DFT results

1. Sn₂GeSSe₅ (P3m1): rVV10 Hill shear modulus 14.05 GPa, Young's modulus E in the Hill approximation 37.32 GPa, stiffness matrix element C11 87.86 GPa, stiffness matrix element C12 34.37 GPa, stiffness matrix element C13 24.68 GPa, stiffness matrix element C33 31.98 GPa
2. Si3Al5 (Cmmm): PET-OMAD-S (machine-learned potential) Hill shear modulus 23.02 GPa, Young's modulus E in the Hill approximation 63.71 GPa, Poisson's ratio (Voigt–Reuss–Hill average) 0.384, longitudinal sound speed in the polycrystalline material 6.387 km s⁻¹, polycrystalline transverse sound velocity 2.771 km s⁻¹, Debye temperature from elastic constants 376.4 K
3. Ga₄P₃N (Cm): r2SCAN Hill shear modulus 60.69 GPa, Young's modulus E in the Hill approximation 151.1 GPa, maximum zone-centre phonon frequency ω_max of the modelled cell 520.7 1/cm, formation energy referenced to the P63mc phases of GaN and GaP 178.8 meV atom⁻¹, Poisson's ratio (Voigt–Reuss–Hill average) 0.245, hardness (Vickers, empirical estimate) 9.165 GPa
4. Er-Nb-Al compound ErNbAl₄ (F4̄3m): MACE-MPA-0 (machine-learned potential) Hill shear modulus 81.24 GPa, Young's modulus E in the Hill approximation 200.5 GPa, stiffness matrix element C11 228.7 GPa, stiffness matrix element C12 73.96 GPa, stiffness matrix element C44 83.91 GPa, Poisson's ratio (Voigt–Reuss–Hill average) 0.234
5. Ni-Pt-Al compound Ni₂Pt₂Al (C2/m): MACE-MPA-0 (machine-learned potential) Hill shear modulus 61.44 GPa, Young's modulus E in the Hill approximation 166.8 GPa, Poisson's ratio (Voigt–Reuss–Hill average) 0.357, longitudinal sound speed in the polycrystalline material 4.561 km s⁻¹, polycrystalline transverse sound velocity 2.151 km s⁻¹, Debye temperature from elastic constants 303.6 K
6. sphalerite-type cadmium(II) selenide: PBEsol Hill shear modulus 15.63 GPa, Young's modulus E in the Hill approximation 42.66 GPa, stiffness matrix element C11 64.49 GPa, stiffness matrix element C12 46.50 GPa, stiffness matrix element C44 22.63 GPa, maximum zone-centre phonon frequency ω_max of the modelled cell 183.5 1/cm [measured: CdSe (F-43m): Young's modulus 53 GPa (film, on GaSb (211)B substrate, nanoindentation); CdSe (P63mc): shear modulus 15.29 GPa (polycrystal, 295 K, from pulse-echo speeds of sound)]
7. Ca₄AsSe₂Cl (I4/mmm): PBEsol Hill shear modulus 30.94 GPa, Young's modulus E in the Hill approximation 75.84 GPa, stiffness matrix element C11 114.2 GPa, stiffness matrix element C12 17.77 GPa, stiffness matrix element C13 17.82 GPa, stiffness matrix element C33 83.35 GPa
8. FeBiTe (P21/c): PBE0 Hill shear modulus 74.27 GPa, Young's modulus E in the Hill approximation 176.1 GPa, Poisson's ratio (Voigt–Reuss–Hill average) 0.185, longitudinal sound speed in the polycrystalline material 4.342 km s⁻¹, polycrystalline transverse sound velocity 2.698 km s⁻¹, Debye temperature from elastic constants 319.5 K
9. Zr-Rh-Ni-Cu compound ZrRhNiCu (Pmmm): MACE-MPA-0 (machine-learned potential) Hill shear modulus 80.60 GPa, Young's modulus E in the Hill approximation 210.7 GPa, Poisson's ratio (Voigt–Reuss–Hill average) 0.307, longitudinal sound speed in the polycrystalline material 5.647 km s⁻¹, polycrystalline transverse sound velocity 2.981 km s⁻¹, Debye temperature from elastic constants 407.1 K
10. Sr-Mg-Bi compound SrMg₂Bi₂ (P3̄m1): r2SCAN Hill shear modulus 25.90 GPa, Young's modulus E in the Hill approximation 63.06 GPa, stiffness matrix element C11 74.07 GPa, stiffness matrix element C12 22.20 GPa, stiffness matrix element C13 19.14 GPa
11. niobium silver carbide (Nb₂AgC) (P6₃/mmc): PET-OMat-S (machine-learned potential) Hill shear modulus 61.00 GPa, Young's modulus E in the Hill approximation 160.1 GPa, stiffness matrix element C11 251.7 GPa, stiffness matrix element C12 96.57 GPa, stiffness matrix element C13 95.61 GPa, stiffness matrix element C33 207.2 GPa
12. zinc-blende cuprous bromide, external pressure of 1 GPa: PBEsol Hill shear modulus 12.13 GPa, Young's modulus E in the Hill approximation 34.09 GPa, stiffness matrix element C11 68.90 GPa, stiffness matrix element C12 55.76 GPa, stiffness matrix element C44 18.26 GPa [measured: CuBr (F-43m) at ambient pressure: C11 43.5 GPa, C12 34.9 GPa, C44 14.7 GPa]